Simulation summary

When GdFeO3 in Pnma is calculated with HSEsol, the C33 is 320 GPa, the C44 is 97.8 GPa and the C66 is 123 GPa.
When fluorite cadmium fluoride in Fm-3m, no. 225 is calculated with B3LYP, the bulk modulus is 100 GPa. Experiment gives it a bulk modulus of 105.4 GPa (fluorite, 295 K, adiabatic, ultrasonic pulse).
When rock-salt calcium selenide in Fm-3m, no. 225 is calculated with rev-vdW-DF2, the G_iso is 35.2 GPa, the polycrystalline elastic modulus E is 86.0 GPa, the isotropic Poisson ratio ν is 0.220, the C11 is 118 GPa, the C12 is 17.7 GPa and the C13 is 17.7 GPa.
We ran r2SCAN+D4 on natisite-type Li₂TiGeO₅ and found that its E_f is -2.57 eV/atom.
We ran HSE06 on FeGe2 in I4/mcm and found that its atomic volume is 14.8 Å³ per atom.
When CsNbB₂O₆ in Pmn2₁, no. 31 is calculated with revPBE+D3, the atomic volume is 15.0 Å³ per atom. As measured, it has a volume of 14.58 Å³/atom (diffraction).
We ran vdW-DF2 on K₂O₂ (potassium peroxide) in Cmce, no. 64 and found that its E_f is -1.36 eV/atom. When it is measured, the formation enthalpy is -494.1 kJ/mol (298.15 K).
We ran LAK on cyanospinel potassium tetracyanomercurate and found that its G_iso is 2.34 GPa, its polycrystalline elastic modulus E is 6.78 GPa, its isotropic Poisson ratio ν is 0.449, its C11 is 26.0 GPa, its C12 is 20.2 GPa and its C13 is 20.2 GPa.
We ran LDA on Li₂PbGeS₄ in I-42m, no. 121 and found that its E_f is -0.86 eV/atom.
We ran r²SCAN on rock-salt europium telluride (remark: the same as its TO mode, since it is a metal in this method) and found that its longitudinal-optical (LO) phonon frequency at the Brillouin zone center is 110 cm⁻¹. In the lab, EuTe (phase not stated) shows a zone-centre LO phonon of 145 cm⁻¹ (1.8 K, resonant Raman scattering).
We ran revPBE on Mn₃Sn in P6₃/mmc, no. 194 and found that its atomic volume is 15.2 Å³ per atom. In experiments on it, the volume is 15.77 Å³/atom (diffraction).
When full-Heusler Co₂MnSn is calculated with PET-OMATPES (a learned potential that was trained on r2SCAN), at its own relaxed structure and not DFT's, the E_f is -0.20 eV/atom. When it is measured, the formation enthalpy is -62.41 kJ/mol (powder, 298 K, high-temperature direct synthesis calorimetry).
When orthorhombic perovskite strontium hafnate in Pnma, no. 62 is calculated with r2SCAN0, the E_f is -3.69 eV/atom. When it is measured, the formation enthalpy is -426.26 kcal/mol (298 K).
We ran GGA-PBE on O'3-sodium nickel oxide and found that its E_f is -1.12 eV/atom.
When CsCl-type thallium chloride is calculated with MS2, the E_f is -0.97 eV/atom. In experiments on it, the formation enthalpy is -1.056 eV/atom (cubic).
We ran revPBE on cubic double perovskite barium magnesium tungstate (remark: the highest polar mode's) and found that its zone-center TO phonon frequency is 554 cm⁻¹.